r²SCAN+rVV10 run on tetragonal Ba4Ir (I41/amd, No. 141) finished: energy of formation = -0.15 eV per atom
HSE06 with spin-orbit coupling where it matters, over all directions run on triclinic Be2GeSi7O18 (P1, No. 1), carriers: electrons finished: mean electron mass = 0.62 electron masses
r²SCAN+rVV10 run on tetragonal KY2Bi20Cu12O24Se10 (P4mm, No. 99) finished: density = 8.46 g/cm³, energy above competing phases = 87 meV/atom, cohesive energy = 4.04 eV/atom, states at Fermi level = 0.09 per eV per atom
r²SCAN+rVV10 run on orthorhombic AlTaMoO6 (Cmmm, No. 65) finished: energy of formation = -2.83 eV per atom
r2SCAN run on BiAlO4 (P2/c) finished: volume = 10.9 Å³ per atom
DD-r²SCANH with spin-orbit coupling run on monoclinic Ba2As7Br (P21/m, No. 11) finished: computed band gap = 1.67 eV
r²SCAN+rVV10 run on Nb4PS9 (P3m1) finished: density = 3.12 g/cm³, energy above competing phases = 140 meV/atom, cohesive energy = 5.10 eV/atom, states at Fermi level = 0.33 per eV per atom
r2SCAN run on rhombohedral PdPtAg2 (R-3m, No. 166) finished: volume = 16.0 Å³ per atom
r2SCAN run on trigonal MgIr2O6 (P321, No. 150), neutral O-site vacancy (VO), oxygen-rich environment finished: defect formation energy = 3.26 eV
r²SCAN+rVV10 run on tetragonal CdZnIn4Se4S4 (P-4, No. 81) finished: shear modulus = 18 GPa, Young's modulus = 47 GPa
a learned potential, on a structure that the potential relaxed and DFT didn't run on rhombohedral Sc4TaC3SBr (R3m, No. 160) finished: volume by a learned potential, on a structure that it relaxed and DFT didn't = 14.53 Å³ per atom, formation energy by a learned potential, on a structure that it relaxed and DFT didn't = -1.249 eV per atom, energy above rivals by a learned potential, on a structure that it relaxed and DFT didn't = 28 meV per atom
r²SCAN with spin-orbit coupling run on hexagonal MoSeS (P-6m2, No. 187), temperature: 300, doping: 20 finished: conductivity mass with 10²⁰ electrons per cm³ at 300 K = 0.65 mₑ, peak power factor with electrons at 300 K for 10 fs = 8.4 μW/(cm K²), peak power factor with electrons at 300 K for 10 fs along the best axis = 12.6 μW/(cm K²), conductivity mass with 10²⁰ holes per cm³ at 300 K = 1.07 mₑ, peak power factor with holes at 300 K for 10 fs = 6.5 μW/(cm K²), peak power factor with holes at 300 K for 10 fs along the best axis = 8.5 μW/(cm K²)
r2SCAN run on cubic Mg3Ni20B6 (Fm-3m, No. 225), (311)-oriented surface, spin-unpolarized finished: surface energy = 2.45 J/m²
r2SCAN run on tetragonal CaNiGa3 (I4mm, No. 107) finished: bulk modulus = 79 GPa
r2SCAN run on orthorhombic Sc3Ni (Cmcm, No. 63) finished: volume = 20.7 Å³ per atom
r2SCAN run on cristobalite-type BAsO4 (I-4, No. 82) finished: bulk modulus = 58 GPa [observed: bulk modulus = 49 GPa (powder, high-pressure X-ray diffraction)]
HSE06+D3 run on rhombohedral Cd(OH)Cl (R-3m, No. 166) finished: energy of formation = -1.14 eV per atom [observed: Cd(OH)Cl (P63mc): formation enthalpy = -119 kcal/mol (298 K)]
r2SCAN run on hexagonal Sc4InN3 (P63/mmc, No. 194), (0001)-oriented surface finished: surface energy = 1.73 J/m²
the study of adsorption in HSE06 (starting from r²SCAN's structures) run on rhombohedral TiVC2 (R-3m, No. 166), (10-14)-oriented surface finished: adsorption energy of O by HSE06 = 0.43 eV
r2SCAN run on Bi24O37 (P1) finished: energy of formation = -1.25 eV per atom
r2SCAN run on orthorhombic ScF3 (Pnma, No. 62) finished: energy of formation = -4.22 eV per atom [observed: ScF3 (Pm-3m): formation enthalpy = -1629.2 kJ/mol, or -4.2214 eV/atom (298 K)]
r²SCAN+rVV10 run on MgAl2Te4 (R-3m) finished: volume = 30.8 Å³ per atom
HSE06 run on rhombohedral Be4BPS4 (R3m, No. 160) finished: computed band gap = 3.18 eV
G0W0 from r²SCAN (with r²SCAN's spin-orbit coupling added) run on monoclinic BaAg2SiSe3S (Cm, No. 8) finished: computed least direct gap by G0W0 with spin-orbit coupling = 2.49 eV, computed excess of the least direct gap over the band gap by G0W0 with spin-orbit coupling = 0.87 eV
r2SCAN run on monoclinic Zr2Ni6Rh (C2/m, No. 12), (11-1)-oriented surface finished: surface energy = 2.29 J/m²
r2SCAN run on orthorhombic Zr2MoCN (Pmma, No. 51) finished: bulk modulus = 247 GPa
HSE06 run on Y3CuSiS7 (P63) finished: computed band gap = 2.75 eV
r2SCAN run on Ca5Tc6O24 (C2) (remark: the magnetic order is undecided) finished: largest atomic moment = 0.41 μB, magnetisation = 0.05 T, size of the spin polarisation at Fermi level = 100 %, lead of parallel spins over the best other order = -1 meV per magnetic atom
r²SCAN+rVV10 run on orthorhombic Ag13Cu4Te3I15 (Pmm2, No. 25) finished: shear modulus = 6 GPa, Young's modulus = 16 GPa
a learned potential, on a structure that the potential relaxed and DFT didn't run on KHf2Ta5Bi2 (P4/nmm) finished: volume by a learned potential, on a structure that it relaxed and DFT didn't = 26.18 Å³ per atom, formation energy by a learned potential, on a structure that it relaxed and DFT didn't = -0.085 eV per atom, energy above rivals by a learned potential, on a structure that it relaxed and DFT didn't = 93 meV per atom
r²SCAN+rVV10 run on tetragonal CsSrSb (P4/nmm, No. 129) finished: density = 4.02 g/cm³, energy above competing phases = -48 meV/atom, cohesive energy = 2.84 eV/atom
r²SCAN+rVV10 run on tetragonal NaAlSe2 (I4/mcm, No. 140) finished: binding energy of a hydrogen-like donor = 26.46 meV, orbital radius of a hydrogen-like donor = 23.7 Å, static permittivity that screens a point charge = 11.5